Simulation summary

Compound, Symmetry, System, Functional, Calculated smallest valence-to-conduction band gap at the same k-point [eV], measured
rhombohedral LaOF, R-3m, -, PBEsol, 4.242, -
ScTaO4, Pnc2, +1.6% uniaxial strain along [001], LDA, 3.499, -
rhombohedral HfTiMg2O6, R3, -, LAK, 4.306, -
orthorhombic SnO, Pmn21, "+2.4% biaxial strain in (010), no Poisson relaxation", rVV10, 2.256, unstrained SnO (P4/nmm): smallest direct gap 2.27 eV
CdI2-type MgCl2, -, -, HSE06@PBE, 6.938, MgCl2 (R-3m): band gap 9.2 eV
antifluorite SnMg2, Fm-3m, -, HSE06, 2.097, smallest direct gap 1.2 eV
rhombohedral ordered RuGe0.25Si0.75, R3, -2.4% [0001] uniaxial strain, PBEsol, 0.265, -
α-quartz SiO2, P3221, -, HSEsol, 7.940, "SiO2 (P42/mnm): optical gap 8.75 eV (single crystal, 290 K, optical absorption threshold)"
CdPb3O4, -, sheet, RPBE, 2.381, -
wurtzite MgTe, P63mc, -, LDA, 2.427, "band gap 3.49 eV (β, wurtzite, direct)"
orthorhombic CaF2, Pmc21, -, GW (G₀W₀@PBE), 10.42, CaF2 (Fm-3m): smallest direct gap 12.1 eV (far-UV reflectance)
orthorhombic InB7N8, Cmm2, -, LDA, 2.560, -
monoclinic Sn2GeSiO8, Pm, -0.75% equibiaxial strain in (001), revTPSS, 1.781, -
orthorhombic Ag2CsI3, Cmcm, -, LDA, 2.107, -
orthorhombic antiperovskite Ca3NAs, -, -, HSE06@PBE, 1.910, -
monoclinic In2SrBaO5, Cc, +1% [100] uniaxial strain, HSE06@PBE, 2.189, -
1T-HfSe2, P-3m1, -, GW (G₀W₀@PBE), 2.141, "smallest direct gap 2.02 eV (1T, reflectivity)"
Cs2S3, Cmc21, +1.8% shear strain between [010] and [001], HSE06@PBE, 2.447, -
monoclinic Ti2SrBaO6, Cm, -, HSE06, 3.803, "Ti2SrBaO6 (alloy, Pm-3m): smallest direct gap 3.96 eV (film, optical transmittance)"
Zr3Cl4F2, -, "atomically thin sheet, uniaxially strained in-plane by -1.5%, normal to a shortest lattice vector", HSE06@PBE, 1.807, -
cubic perovskite HfSnO3, -, -, PBE0@PBE, 3.394, -
WS2, -, "atomically thin sheet, biaxial in-plane strain ε = +2%", GLLB-SC, 2.021, -
orthorhombic ordered Sn0.5Si0.5O2, Cmmm, cell parameters taken from SnGeO4, GW (G₀W₀@PBE), 2.417, -
orthorhombic PbCa2O4, Pbam, -, HSE06@PBE, 2.997, -